## intermetallic Ta2Co2Al (P4/mbm, no. 127), (001)-plane biaxial strain: +3%
MS-B86bl results
remark: doubtful: the k-mesh, or the interpolation on it, may be too coarse
electronic density of states near the Fermi level (within about 0.2 eV): 0.721 states/eV per atom

## Sc4SnSb2Se (I-42m, no. 121)
HSE06 results
ΔE_f: -0.67 eV atom⁻¹

## intermetallic LiSc2Ni (P4/mmm, no. 123)
RPA@r2SCAN results
ΔE_f: -0.16 eV atom⁻¹

## VSnTeS2Se (Cm)
rVV10 results
ΔE_f: -0.45 eV atom⁻¹

## HfTi2PdNi3P4 (Pm, no. 6), (001)-plane biaxial strain: +2%
GGA-PBEsol results
electronic density of states near the Fermi level (within about 0.4 eV): 0.398 states/eV per atom
strain energy E_s: 10.06 meV atom⁻¹
mean in-plane normal stress in the tension-positive convention: 5.574 GPa

## tin silicide (SnSi5) (P-3m1, no. 164)
r²SCAN results
electronic density of states near the Fermi level (within about 0.4 eV): 0.183 states/eV per atom

## SrTiF6 (strontium hexafluorotitanate) (Fm-3m, no. 225)
GGA-PBEsol results
calculated E_gap: 4.96 eV

## NaAg2GeSi (I4mm, no. 107)
PET-OMat-S (machine-learned potential) results
softest optical mode frequency at q = 0 (negative if unstable): 61.91 cm^-1

## intermetallic FeRuZn6 (Cmcm, no. 63)
r²SCAN results
electronic density of states near the Fermi level (within about 0.4 eV): 0.275 states/eV per atom
largest on-site spin moment: 2.485 Bohr magnetons

## intermetallic W7Co6 (R-3m, no. 166), (10-10)-plane biaxial strain: -2.4%
PET-OMAD-S (machine-learned potential) results
strain energy E_s: 25.11 meV atom⁻¹
mean in-plane normal stress in the tension-positive convention: -13.72 GPa

## intermetallic FeCo2Ni (I-4m2, no. 119), (001)-plane biaxial strain: -1.6%
HISS results
calculated E_gap: 0.00 eV

## NbWCo3 (Cc)
r²SCAN results
cell volume per atom: 12.8 Å³/atom

## vanadium titanium carbide (V4TiC5) (R-3m, no. 166), (0001)-plane biaxial strain: -2%
r2SCAN+D3(BJ) results
cell volume per atom: 8.8 Å³/atom

## cobalt nickel silver antimonide (Co3Ni2AgSb6) (R-3, no. 148)
GGA-PBEsol results
electronic density of states near the Fermi level (within about 0.4 eV): 0.633 states/eV per atom

## Ga3Al2P4Sb (R3m), -2.25% biaxial strain in the (11-20) plane, other dimensions held
GFN1-xTB (tight binding) results
strain energy E_s: 12.13 meV atom⁻¹
mean in-plane normal stress in the tension-positive convention: -3.961 GPa

## CO2 (carbon dioxide) (Pbcn, no. 60)
r2SCAN+rVV10 results
cell volume per atom: 13.2 Å³/atom
experimental value: CO2 (Pa-3): volume 14.82 Å³/atom (150 K, diffraction)